Calculated properties

Compound, Symmetry, Case, Theory, Remark, Result, expt.
GaIn4P3Sb2, "R3m, #160", "(11-20) biaxial strain, ε = +0.8%", DFT (PBEsol), -, lowest Γ-point phonon frequency excluding acoustic modes (imaginary reported as negative) 26.83 cm^-1, -
AlGaInP3, "Pmm2, #25", at the lattice parameters of InGaAlAs3, DFT (r2SCAN), -, average nearest-neighbor distance 2.482 Å; mean distance d_avg of the 4 nearest atoms from the P site 2.520 Å, -
Au3Si, "P63/mmc, #194", -, MACE-MPA-0 (machine-learned potential), -, formation energy per atom 0.16 eV/atom, -
PtMnF6, "R-3, #148", -, r2SCAN+rVV10, -, net spin moment 0.00 Bohr magnetons per atom, -
GaHf2N, "R3m, #160", under an applied pressure of 10 GPa, HISS+SOC, -, calculated VBM–CBM gap 0.00 eV, -
Mg2CdS2Se, "R3m, #160", under an applied pressure of 8 GPa, DFT (r2SCAN), -, calculated Eg^dir 2.420 eV, -
Sn2LaBaO6, "Fm-3m, #225", -, hybrid DFT (HSE06), -, Voigt–Reuss–Hill shear modulus 71.43 GPa; Hill Young's modulus EH 181.1 GPa; elastic stiffness constant C11 243.1 GPa; elastic stiffness constant C12 73.65 GPa; elastic stiffness constant C44 63.72 GPa; Poisson's ratio (Voigt–Reuss–Hill average) 0.268, -
Ga2Pt2ScLa, "P-3m1, #164", -, DFT (PBEsol), without LO-TO splitting, highest Γ-point phonon frequency 239 cm^-1, -
Sn2SrBaTe4, "P2/m, #10", -, GW (G0W0@HSE06), -, calculated VBM–CBM gap 1.90 eV, -
cesium hexabromohafnate, "P-3m1, #164", -, DFT (r2SCAN), -, volumetric mass density 4.697 g/cm3; average nearest-neighbor distance 2.889 Å; cell parameter a 7.672 Å; cell length c 6.406 Å; shortest Hf nearest-neighbor distance 2.617 Å, -
TaLaSi, "P4/nmm, #129", -, LAK, -, mean atomic volume 24.0 Å^3/atom, -
GeSi5, Imm2, "+3% uniaxial strain along [001], other dimensions held", hybrid DFT (HSE06), -, calculated Eg^dir 1.767 eV, -
MgCd3S2Se2, Fmm2, -, DFT (PBEsol), -, calculated Eg^dir 1.181 eV, -
Cu3Ag5, "P4/mmm, #123", -0.75% strain applied along the [110] axis, PET-OMat-S (machine-learned potential), without LO-TO splitting, highest Γ-point phonon frequency 212 cm^-1, -
AgLa2Ba, "P4mm, #99", -, LDA (VWN), -, electronic density of states near the Fermi level (within about 0.2 eV) 1.343 states/eV per atom; average electron speed at the Fermi level 2.569 10⁵ m/s, -
ordered Mg0.5Zn0.5Se, "P3m1, #156", -, hybrid DFT (HSE06), -, calculated Eg^dir 2.755 eV, -
Cd3N2, P-3m1, on the lattice of Ca3N2, DFT (PBEsol), -, lowest Γ-point phonon frequency excluding acoustic modes (imaginary reported as negative) -135.4 cm^-1, -
AuV, "P4/nmm, #129", under an applied pressure of 16 GPa, BEEF-vdW, "doubtful: the cells may be in different spin or electronic states, so their differences needn't come from the stated change; without LO-TO splitting", highest Γ-point phonon frequency 230 cm^-1, -
SnZrO4, "Cmmm, #65", -, DFT (PBEsol), -, formation energy per atom -2.60 eV/atom, -
AgEuSF, "P4/nmm, #129", -, LDA (VWN), -, net spin moment 1.73 Bohr magnetons per atom, -
Ti5Mg, "P-6m2, #187", under an applied pressure of 10 GPa, hybrid DFT (HSE06), without LO-TO splitting, highest Γ-point phonon frequency 329 cm^-1, -
FeInSrF6, "P3m1, #156", at the lattice parameters of BaInFeF6, DFT (PBEsol), -, net spin moment 0.56 Bohr magnetons per atom, -
L12 Rh3V, -, +1.2% strain applied along the [001] axis, DFT (LDA), without LO-TO splitting, highest Γ-point phonon frequency 238 cm^-1, -
thortveitite-type indium pyrosilicate, -, -1.6% strain applied along the [010] axis, DFT (r2SCAN), -, elastic strain energy 1.359 meV/atom; stress along the uniaxial loading direction (positive for tension) -2.255 GPa, -
KCsH2I4, "I422, #97", under an applied pressure of 1.5 GPa, DD-RSH-CAM, -, calculated Eg^dir 5.931 eV, -
beta1-AlCu3, -, +1% strain applied along the [001] axis, DFT (LDA), -, mean atomic volume 11.7 Å^3/atom, -
AlGa2N3, "P31m, #157", -, DFT (r2SCAN), -, mean atomic volume 11.0 Å^3/atom, -
ZnPt2Rh, "Cmmm, #65", "(001) biaxial strain, ε = -1.5%", DFT (LDA), without LO-TO splitting, highest Γ-point phonon frequency 254 cm^-1, -
InCoMn2, "F-43m, #216", "(111) biaxial strain, ε = -0.5%", optPBE-vdW, not the ground state, mean atomic volume 14.6 Å^3/atom, -
In6ScY, "P4/mmm, #123", -, MACE-MPA-0 (machine-learned potential), -, formation energy per atom -0.31 eV/atom, -
HfLi2K2Se4, "C2/m, #12", -, hybrid DFT (HSE06), -, lowest Γ-point phonon frequency excluding acoustic modes (imaginary reported as negative) 62.13 cm^-1, -
silicon monophosphide, "R3m, #160", -, HSE06+D3(BJ), -, calculated Eg^dir 2.631 eV; total energy with respect to the R-3m structure 1.75 meV/atom, SiP (Cmc21): band gap = 1.71 eV